Calculated properties

SnHfO₄ (P4̄m2), point defect Ta(Sn), 1 of 4 replaced by SCAN → computed largest spacing between adjacent energy levels near the Fermi level 1.803 eV, computed energy of the lowest unoccupied state relative to the highest occupied state 0.000 eV
FeSi-type RuSi (P213), Ge substituting for Si, 1 in 16 by GGA-PBE → computed largest spacing between adjacent energy levels near the Fermi level 0.239 eV, computed energy of the lowest unoccupied state relative to the highest occupied state 0.239 eV; vs measured: undoped RuSi (P213): band gap = 0.26 eV (electrical transport)
CuGaO2 (Pna21), neutral O vacancy (site 2 of 2), 32-atom cell by r²SCAN → computed largest spacing between adjacent energy levels near the Fermi level 0.568 eV, computed energy of the lowest unoccupied state relative to the highest occupied state 0.568 eV; vs measured: undoped CuGaO2 (Pna21): band gap = 1.47 eV (powder, diffuse reflectance absorption edge)
2H-molybdenum ditelluride (P6₃/mmc), neutral point defect Vac(Te), 24-atom supercell by HSE06@PBE → computed largest spacing between adjacent energy levels near the Fermi level 0.607 eV, computed energy of the lowest unoccupied state relative to the highest occupied state 0.607 eV; vs measured: undoped MoTe2 (2H, P63/mmc): band gap = 1.0 eV
ordered Sn₀.₅Ge₀.₅O₂ (Cmmm), neutral point defect Vac(O) (next to 1 Ge and 2 Sn), 24-atom supercell by B3LYP → computed largest spacing between adjacent energy levels near the Fermi level 2.794 eV, computed energy of the lowest unoccupied state relative to the highest occupied state 2.794 eV
ordered ZnS₀.₅Se₀.₅ (P4̄m2), neutral point defect Se(S), 32-atom supercell by GGA-PBEsol → computed largest spacing between adjacent energy levels near the Fermi level 1.544 eV, computed energy of the lowest unoccupied state relative to the highest occupied state 1.544 eV
SnCdCu₂Te₄ (I4̄2m) by GGA-PBE → computed largest spacing between adjacent energy levels near the Fermi level 0.512 eV, computed energy of the lowest unoccupied state relative to the highest occupied state 0.000 eV
KPt2S3 (R-3m), Se substituting for S, 1 in 12 by HSE06@PBE → computed largest spacing between adjacent energy levels near the Fermi level 2.030 eV, computed energy of the lowest unoccupied state relative to the highest occupied state 2.030 eV
ordered Mg₀.₅Zn₀.₅O (R3m), point defect Ag(Zn) (site 2 of 2), 1 of 8 replaced by DFT-LDA (remark: doubtful: the moment doesn't fit the electron count, so bands are partly filled on this k-mesh) → computed largest spacing between adjacent energy levels near the Fermi level 0.970 eV, computed energy of the lowest unoccupied state relative to the highest occupied state 0.000 eV; vs measured: Mg0.5Zn0.5O (alloy, P63mc): band gap = 4.5 eV (film)
Mg₂GeHfO₆ (R3) by r²SCAN → computed largest spacing between adjacent energy levels near the Fermi level 4.798 eV, computed energy of the lowest unoccupied state relative to the highest occupied state 4.798 eV
Al₂Ga₃ScN₆ (P3m1), point defect Sn(Al) (site 2 of 2), 25% Sn doping by DFT-LDA (remark: doubtful: the moment doesn't fit the electron count, so bands are partly filled on this k-mesh) → computed largest spacing between adjacent energy levels near the Fermi level 0.694 eV, computed energy of the lowest unoccupied state relative to the highest occupied state 0.000 eV
Ga₆P₅As (P3m1), neutral point defect Oᵢ, 36-atom supercell by HSE → computed largest spacing between adjacent energy levels near the Fermi level 1.580 eV, computed energy of the lowest unoccupied state relative to the highest occupied state 1.580 eV
ordered Cd₀.₅Zn₀.₅S (P3m1), point defect As(S) (site 1 of 6), 5.56% As doping by HSE → computed largest spacing between adjacent energy levels near the Fermi level 2.099 eV, computed energy of the lowest unoccupied state relative to the highest occupied state 0.000 eV
anticotunnite cesium selenide, neutral point defect Vac(Cs) (3-fold site), 24-atom supercell by HSE → computed largest spacing between adjacent energy levels near the Fermi level 2.695 eV, computed energy of the lowest unoccupied state relative to the highest occupied state 0.229 eV, net spin magnetization integrated over the cell 1 μ_B, highest spin moment of any atom 0.092 μ_B
zinc-blende gallium phosphide (F4̄3m), point defect Si(Ga), 6.25% Si doping by revTPSS → computed largest spacing between adjacent energy levels near the Fermi level 1.470 eV, computed energy of the lowest unoccupied state relative to the highest occupied state 0.000 eV; vs measured: GaP (F-43m): band gap = 2.2 eV (p-type)
Zn2PBr (P3m1) by r²SCAN+rVV10 (remark: doubtful) → computed largest spacing between adjacent energy levels near the Fermi level 0.710 eV